- hexagonal La2O3 (space group P-3m1): GGA-PBEsol (remark: without LO-TO splitting) top zone-centre optical mode 439 cm⁻¹ [measured: highest zone-centre phonon 408 cm⁻¹ (single crystal, Raman spectroscopy)]
- AlP (space group I-4m2): HSE03 theoretical E_gap 2.10 eV [measured: AlP (F-43m): band gap 2.5 eV]